DFT results

* rhombohedral bismuth scandium oxide (BiScO3) (space group R3c, rhombohedral), on the lattice of BiFeO3: HSE06 calculated smallest direct gap 4.172 eV
* orthorhombic In2Sb2PAs3 (space group Pmm2, orthorhombic), +2.25% shear strain between [010] and [001]: r2SCAN (remark: doubtful) electronic density of states near the Fermi level (within about 0.2 eV) 0.228 states/eV per atom
* chalcopyrite silver indium ditelluride: MACE-MPA-0+D3(BJ) (machine-learned potential) (remark: without LO-TO splitting) highest-frequency Γ mode without LO–TO splitting 166 1/cm [measured: highest zone-centre phonon 168 cm⁻¹ (far-infrared reflectivity)]
* orthorhombic SrPbTi2O6 (space group Pmm2, orthorhombic), -2.25% biaxial strain in the (010) plane: PBEsol (remark: doubtful) electron band mass 0.64 mₑ
* cubic Ga4SbAs3 (space group P-43m, cubic): MACE-MPA-0 (machine-learned potential) bulk modulus K 54 GPa
* trigonal HfW3Mo2N6 (space group P-3m1, trigonal): MACE-MPA-0 (machine-learned potential) bulk modulus K 381 GPa
* cubic Mg3Ru2 (space group P4_132, cubic), +1% biaxial strain in the (001) plane: PBE atomic volume 17.0 A^3/atom [measured: unstrained Mg3Ru2 (P4132): volume 16.68 Å³/atom (293 K, diffraction)]
* rhombohedral MgZnSe2 (space group R3m, rhombohedral): PBEsol cell length a 4.084 angstrom, unit cell dimension c 20.13 angstrom, mass density 4.242 g/cm3, average nearest-neighbor distance 2.473 angstrom, shortest center-to-vertex distance in the Se coordination polyhedron 2.441 angstrom, longest Se bond length in the first coordination shell 2.577 angstrom
* cubic Ni7Pd (space group Fm-3m, cubic): MACE-MPA-0 (machine-learned potential) atomic volume 11.6 A^3/atom
* tetragonal CdZn4Se5 (space group I-4m2, tetragonal), -1.2% biaxial strain in the (001) plane: PBE strain component in the direction normal to (001) 1.407 %
* monoclinic CrTiCN (space group Cm, monoclinic), +3% biaxial strain in the (001) plane, other dimensions held: PBEsol electronic density of states near the Fermi level (within about 0.4 eV) 0.353 states/eV per atom, max. atomic spin moment ms 1.687 μ_B, E_strained − E_unstrained 32.27 meV/atom, mean biaxial stress (tension positive) 18.32 GPa
* rhombohedral ScInGa2O6 (space group R3, rhombohedral), -0.75% biaxial strain in the (0001) plane: SevenNet-0+D3(BJ) (machine-learned potential) atomic volume 11.0 A^3/atom